First-principles data

According to r2SCAN meta-GGA, KMoF4 (Cmcm) has a largest atomic moment of 1.65 μB, a magnetisation of 0.00 T and a lead of parallel spins over the best other order of -60 meV per magnetic atom.
According to r2SCAN+rVV10, Cl3Ti (C2/m, #12) has a largest atomic moment of 0.77 μB, a magnetisation of 0.00 T and a lead of parallel spins over the best other order of -15 meV per magnetic atom.
According to r2SCAN+U, K2NaTiF6 (Immm) (remark: the magnetic order is undecided) has a largest atomic moment of 0.72 μB, a magnetisation of 0.08 T and a lead of parallel spins over the best other order of 0.0 meV per magnetic atom.
According to r2SCAN meta-GGA, Ca2CoN2Ni (Pmmm, #47) has a largest atomic moment of 1.38 μB, a magnetisation of 0.00 T and a lead of parallel spins over the best other order of -142 meV per magnetic atom.
According to r2SCAN meta-GGA, Co2GaY (Pmma, #51) has a largest atomic moment of 1.89 μB, a magnetisation of 0.00 T, a size of the spin polarisation at Fermi level of 0.0 % and a lead of parallel spins over the best other order of -1 meV per magnetic atom.
At the r2SCAN+U level, Cr3O12TiV2 (Cm, #8) shows a largest atomic moment of 2.19 μB, a magnetisation of 0.52 T and a lead of parallel spins over the best other order of 4 meV per magnetic atom.
According to r2SCAN+U, Cs2NiTcO6 (P-1) (remark: the magnetic order is undecided) has a largest atomic moment of 0.84 μB, a magnetisation of 0.06 T and a lead of parallel spins over the best other order of 0.0 meV per magnetic atom.
At the r2SCAN+U level, Cl5NiRb3 (C2/m, #12) shows a largest atomic moment of 1.65 μB, a magnetisation of 0.00 T and a lead of parallel spins over the best other order of -12 meV per magnetic atom.
According to r2SCAN meta-GGA, La12Ni2Sn3 (I4/mmm) has a largest atomic moment of 0.12 μB, a magnetisation of 0.06 T, a size of the spin polarisation at Fermi level of 18 % and a lead of parallel spins over the best other order of 3 meV per magnetic atom.
According to r2SCAN meta-GGA, CFeMn2Zn (P4/mmm, #123) has a largest atomic moment of 2.96 μB, a magnetisation of 0.00 T, a size of the spin polarisation at Fermi level of 0.0 % and a lead of parallel spins over the best other order of -17.1 meV per magnetic atom.
According to r2SCAN meta-GGA, CsCl-type CoHf has a largest atomic moment of 1.44 μB, a magnetisation of 0.35 T, a size of the spin polarisation at Fermi level of 63 % and a lead of parallel spins over the best other order of 104.7 meV per magnetic atom.
In experiments on MnS (α, Fm-3m), the ordered moment is 5 μB (for Mn, 4.2 K). At the DFT (PBE) level, MnS (P-43m, #215) shows a largest atomic moment of 3.78 μB and a magnetisation of 0.67 T.
According to r2SCAN meta-GGA, F6IrRb (R-3m, #166) has a largest atomic moment of 0.91 μB and a magnetisation of 0.00 T.
According to r2SCAN+U, F12Mg3Ni2 (R3, #146) (remark: the magnetic order is undecided) has a largest atomic moment of 1.75 μB, a magnetisation of 0.12 T and a lead of parallel spins over the best other order of 0.0 meV per magnetic atom.
According to r2SCAN meta-GGA, GdNiPb (Pnma) has a largest atomic moment of 7.11 μB, a magnetisation of 0.00 T, a size of the spin polarisation at Fermi level of 0.0 % and a lead of parallel spins over the best other order of -7 meV per magnetic atom.
According to r2SCAN meta-GGA, CeFe8Si4 (I4/mmm, #139) has a largest atomic moment of 2.69 μB, a magnetisation of 1.27 T and a size of the spin polarisation at Fermi level of 54 %.
According to r2SCAN meta-GGA, RaGdMn2O5 (P4/mmm) has a largest atomic moment of 6.90 μB and a size of the spin polarisation at Fermi level of 2 %.
According to r2SCAN meta-GGA, NbO6V2 (P4_2/mnm, #136) has a largest atomic moment of 1.17 μB and a size of the spin polarisation at Fermi level of 100 %.
According to r2SCAN+rVV10, AuCePt (C2/m, #12) (remark: the magnetic order is undecided) has a largest atomic moment of 0.80 μB, a magnetisation of 0.00 T, a size of the spin polarisation at Fermi level of 0.0 % and a lead of parallel spins over the best other order of -2 meV per magnetic atom.
According to r2SCAN+U+rVV10, Cl11Fe2Fr7 (C2/m, #12) has a largest atomic moment of 3.57 μB, a magnetisation of 0.00 T and a lead of parallel spins over the best other order of -1.2 meV per magnetic atom.
According to r2SCAN meta-GGA, As5Fe4Ni5 (I-4, #82) has a largest atomic moment of 3.27 μB, a magnetisation of 0.93 T, a size of the spin polarisation at Fermi level of 45 % and a lead of parallel spins over the best other order of 28 meV per magnetic atom.
According to r2SCAN+rVV10, Rb2CrF6 (P-3m1) (remark: the magnetic order is undecided) has a largest atomic moment of 1.61 μB, a magnetisation of 0.17 T and a lead of parallel spins over the best other order of 0.0 meV per magnetic atom.
According to r2SCAN meta-GGA, TiNiH (P4/mmm) has a largest atomic moment of 0.55 μB, a magnetisation of 0.52 T, a size of the spin polarisation at Fermi level of 8 % and a lead of parallel spins over the best other order of 16 meV per magnetic atom.
Experimentally, CdO4V2 (I41/amd) has an ordered moment of 1.19 μB (powder, for V). According to DFT (PBE), spinel CdO4V2 has a largest atomic moment of 1.41 μB, a magnetisation of 0.00 T and a lead of parallel spins over the best other order of -30 meV per magnetic atom.